Computed values

Pb2SnZnS4 (Pm, No. 6) (external pressure of 8 GPa) was studied in r²SCANh, where its computed minimum direct band gap equals 1.835 eV.

Within GFN1-xTB (tight binding), Sn6Ge5Pb (P3m1) is found to have a volume of 30.2 Å³/atom.

LiBa4Bi3O12 (Im-3m) (+2% uniaxial strain along [111]) was studied in HSE06, where its computed minimum direct band gap equals 2.009 eV, its E(ε) − E(0) equals 2.610 meV per atom and its longitudinal stress in uniaxial tension (+) or compression (−) equals 2.864 GPa.

BaPb2Te3 (P-3m1, No. 164) was studied in GGA-PBEsol, where its onset of the high-absorption region (α ≥ 10/μm) equals 1.773 eV, its reflectivity R(λ = 589 nm) equals 52.35 %, its 589 nm refractive index equals 5.787, its Im(ñ) at 589 nm equals 1.587, its 193 nm refractive index equals 1.313 and its Im(ñ) at 193 nm equals 1.294.

Ta4SnC2Se (P-6m2, No. 187) was studied in GGA-PBEsol, where its density of electronic states g(E) within roughly 0.2 eV on either side of the Fermi level equals 0.357 states/eV per atom.

YPb2 (Cmcm) was studied in r²SCAN, where its ρ equals 9.766 g/cc, its average nearest-neighbor distance equals 3.190 angstrom, its lattice parameter along the a axis equals 4.518 angstrom, its unit-cell parameter b equals 16.88 angstrom, its lattice constant c equals 4.488 angstrom and its mean first-shell distance ⟨R⟩ for the Pb site equals 3.277 angstrom. As measured, YPb2 (Cmcm) has a = 4.55, b = 16.46, c = 4.45 Å (diffraction, on the paper's own axes).

InCr4NiSe8 (F-43m) was studied in optB88-vdW (remark: doubtful), where its density of electronic states g(E) within roughly 0.4 eV on either side of the Fermi level equals 0.416 states/eV per atom, its electron spin polarization in an energy window around EF equals 65.01 % and its largest atomic spin magnetic moment equals 2.849 μ_B.

Within HSE06, B2 BaS (external pressure of 6 GPa) is found to have a computed band gap of 2.30 eV. Experimentally, BaS (rock salt, Fm-3m) at ambient pressure has a band gap of 3.78 eV (indirect).

Within r²SCAN+rVV10, C5H4N2O3Se2 (P-1) (at 3 GPa) is found to have a volume of 10.2 Å³/atom.

Cd2Fe3Ge (R-3m, No. 166) was studied in PET-OMat-S (machine-learned potential), where its K0 equals 96 GPa.

Within GGA-PBEsol, HfCr3Al2C2 (P3m1, No. 156) is found to have a density of electronic states g(E) within roughly 0.2 eV on either side of the Fermi level of 0.651 states/eV per atom, a Hill-averaged shear modulus GH of 126.6 GPa, an E_VRH of 307.3 GPa, a single-crystal elastic constant C11 of 341.3 GPa, a single-crystal elastic constant C12 of 85.38 GPa and a single-crystal elastic constant C13 of 109.8 GPa.

Within GGA-PBEsol, Hf3Zr2Co2 (C2/m, No. 12) is found to have a ΔEf of -0.28 eV per atom.

Within PBEsol+DMFT, V2PdAuS4 (P312, No. 149) is found to have a maximum long-time d-shell magnetic moment in the paramagnetic phase of 0.245 μ_B, a maximum equal-time d-shell moment of 1.814 μ_B and a mass enhancement factor of 1.268.

Within DD-PBE0, C2H4O2SSe (Pc, No. 7) ([010] axis strained uniaxially by -3%) is found to have a computed band gap of 6.00 eV.

Cd2HgS3 (I4/mmm, No. 139) was studied in LDA, where its density of electronic states g(E) within roughly 0.2 eV on either side of the Fermi level equals 0.315 states/eV per atom.

Within r²SCAN, LiSb3O4Br2 (Amm2, No. 38) (under biaxial strain of +1% in the (100) plane) is found to have a volume of 17.9 Å³/atom.

MgCd5ZnTe7 (R3m, No. 160) ([11-20] axis strained uniaxially by -2%) was studied in GGA-PBEsol, where its volume equals 33.0 Å³/atom.

Within r²SCAN+D3(BJ), NOFCl2 (P2_1/c, No. 14) is found to have a volume of 18.8 Å³/atom.

In4Te2SeS (R3m, No. 160) was studied in PET-OMAD-S+D3(BJ) (machine-learned potential), where its ΔEf equals -0.33 eV per atom.

Ge2N2O (Cmc2_1, No. 36) (+2.25% shear deformation between [100] and [010]) was studied in DD-r²SCANH, where its computed minimum direct band gap equals 5.596 eV.

Within PET-OMat-S (machine-learned potential), Sr2Cu2Al (R-3m, No. 166) is found to have a volume of 29.4 Å³/atom.

Pd2Si (P63/mmc) (at 10 GPa) was studied in LDA, where its density of electronic states g(E) within roughly 0.2 eV on either side of the Fermi level equals 0.429 states/eV per atom.

CsLaIn2Cl6 (R3, No. 146) was studied in MACE-MPA-0 (machine-learned potential) (remark: without LO-TO splitting), where its highest-frequency Γ mode without LO–TO splitting equals 222 1/cm.

AuAg2Te2 (C2/m, No. 12) (under biaxial strain of +2.4% in the (010) plane) was studied in GGA-PBEsol (remark: doubtful), where its longest Au–X distance (X = first-shell neighbor) equals 2.925 angstrom.